DFT results

Q: What does DFT (PBE) give for HfZrN2 (space group P4/mmm, no. 123)?
A: The electronic density of states near the Fermi level (within about 0.2 eV) is 0.317 states/eV per atom, the average Fermi velocity is 9.749 10⁵ m/s, the Voigt–Reuss–Hill shear modulus is 152.2 GPa, the isotropic Young's modulus in the Voigt–Reuss–Hill (VRH) scheme is 382.0 GPa, the single-crystal elastic constant C11 is 443.5 GPa and the single-crystal elastic constant C12 is 230.0 GPa.

Q: What does HSE06@PBE give for orthorhombic tridymite (SiO2) (space group C222_1, no. 20) (uniaxially strained by +2.4% along [100])?
A: The calculated direct band gap is 7.277 eV.
Measurements on unstrained SiO2 (P42/mnm) find an optical gap of 8.75 eV (single crystal, 290 K, optical absorption threshold).

Q: What does DFT (PBEsol) give for MnCoB2 (space group Pmn2_1, no. 31) (uniaxially strained by -1% along [100])?
A: The volume per atom is 7.8 Å^3/atom.

Task: estimate the DFT-LDA result for YAlN2 (space group C2/m, no. 12) (remark: doubtful).
Answer: harmonic mean of the directional hole effective masses 0.621 m0

Task: estimate the DFT (PBEsol) result for Cu2CdTiS4 (space group I-42m) (-0.75% biaxial strain in the (110) plane).
Answer: volume per atom 19.4 Å^3/atom

Task: estimate the DFT-LDA result for Ba3Sc2O6 (space group I4/mmm) (remark: doubtful: it includes the strain energy of another functional's geometry).
Answer: E_form -3.41 eV per atom

Task: estimate the DFT (PBEsol) result for MoReS6 (space group P4/m) (at 8 GPa).
Answer: volumetric strain -5.455 %

Task: estimate the vdW-DF-C09 result for MgZn2O3 (space group P3m1, no. 156) (under biaxial strain of +1.5% in the (0001) plane).
Answer: calculated band-gap energy 1.30 eV
In the lab, MgZn2O3 (alloy, P63mc) shows a band gap of 3.99 eV (film, optical transmission).

Q: What does hybrid DFT (HSE06) give for AlB5N6 (space group Amm2) (at 8 GPa)?
A: The calculated band-gap energy is 2.95 eV.

Q: What does MACE-MPA-0 (machine-learned potential) give for Ga6AlSb7 (space group Imm2, no. 44) (under biaxial strain of -0.5% in the (001) plane)?
A: The E(ε) − E(0) is 0.306 meV/atom and the average in-plane stress (σ_xx + σ_yy)/2 (tensile > 0) is -0.329 GPa.

Task: estimate the GFN1-xTB (tight binding) result for 8H-SiC (space group P63mc) (+3% biaxial strain in the (10-10) plane).
Answer: volume per atom 11.8 Å^3/atom
When unstrained SiC (8-layer polytype, P63mc) is measured, the volume is 10.34 Å³/atom (diffraction).

Task: estimate the PBE+D3(BJ) result for ZrSnS4 (space group P2/m, no. 10).
Answer: calculated band-gap energy 0.00 eV